r²SCAN gives Ga8As7N (F-43m, cubic) a ΔH_f of -0.34 eV atom⁻¹. r²SCAN gives CrB2 (R-3m, rhombohedral) a ΔH_f of -0.34 eV atom⁻¹. Measurements on CrB2 (P6/mmm) find a formation enthalpy of -125.4 kJ/mol, or -0.43323 eV/atom (298 K). r²SCAN gives NaSr2CuTi2Ta2O12 (P42/n) a ΔH_f of -2.98 eV atom⁻¹. r²SCAN gives Fe5Co4Al (P4/mmm) a ΔH_f of -0.24 eV atom⁻¹. r²SCAN predicts that Ti6SnN3 (P63/mmc, hexagonal) has a ΔH_f of -1.26 eV atom⁻¹. r²SCAN gives Ni3In (P63/mmc, hexagonal) a ΔH_f of -0.06 eV atom⁻¹. In experiments on Ni3In (P63/mmc), the formation enthalpy is -47.1 kJ/mol (at 298 K). r²SCAN predicts that SrCuSF (P4/nmm, tetragonal) has a ΔH_f of -2.31 eV atom⁻¹. r²SCAN predicts that Ta2N (P-3m1, trigonal) (no spin) has a ΔH_f of -0.91 eV atom⁻¹. As measured, Ta2N (phase not stated) has a formation enthalpy of -65 kcal/mol (298 K). r²SCAN predicts that V2Be (I4/mcm, tetragonal) has a ΔH_f of -0.07 eV atom⁻¹. r²SCAN gives LuBO3 (P31) a ΔH_f of -3.25 eV atom⁻¹. r²SCAN predicts that V4ZnAl (P4/mmm, tetragonal) has a ΔH_f of -0.10 eV atom⁻¹. r²SCAN predicts that Ti3NbC3H (R3m, rhombohedral) has a ΔH_f of -0.88 eV atom⁻¹.